ordered W0.5Mo0.5O3 [No. 129] (+0.5% (001) biaxial strain) was studied in SevenNet-l3i5 (machine-learned potential), where its average volume per atom equals 14.7 A^3/atom. Cu (at 7.5 GPa) was studied in GFN1-xTB (tight binding), where its average volume per atom equals 12.9 A^3/atom. When Cu (Fm-3m) at ambient pressure is measured, the volume is 11.83 Å³/atom (diffraction). Within r²SCAN+rVV10, Cr2SbTe [P-6m2] (-2.4% biaxial strain in the (0001) plane) is found to have an average volume per atom of 21.5 A^3/atom. Within DFT (PBE), NbO2 [No. 141] (+3% (001) biaxial strain) is found to have an average volume per atom of 12.7 A^3/atom. In the lab, unstrained NbO2 (I41/a) shows a volume of 11.72 Å³/atom (diffraction). Within PET-OMat-S (machine-learned potential), MnCuTe2 [No. 164] is found to have an average volume per atom of 21.8 A^3/atom. C [No. 166] (under uniaxial strain of +1% in the [11-20] direction) was studied in GFN1-xTB (tight binding), where its average volume per atom equals 8.7 A^3/atom. Experimentally, unstrained C (Fd-3m) has a volume of 5.67 Å³/atom (diffraction). Within vdW-DF2, Sn4AsF4Cl [No. 8] (+1% (010) biaxial strain) is found to have an average volume per atom of 25.5 A^3/atom. Within MACE-MPA-0 (machine-learned potential), RuNiCo2 [P4/mmm] (at 6 GPa) is found to have an average volume per atom of 11.5 A^3/atom. Within DFT (PBE), BaMnSb2 [No. 139] (remark: not the ground state) is found to have an average volume per atom of 30.9 A^3/atom. In the lab, BaMnSb2 (I4/mmm) shows a volume of 31.22 Å³/atom (diffraction). Within PET-OMat-S (machine-learned potential), Ti3TaNb2C6 [No. 10] is found to have an average volume per atom of 10.8 A^3/atom. Ge2Ga2Te5 [No. 164] (-2.4% (0001) biaxial strain) was studied in r²SCAN+rVV10, where its average volume per atom equals 26.1 A^3/atom. Within DFT (PBE), TiTaCN [R3m] is found to have an average volume per atom of 10.5 A^3/atom.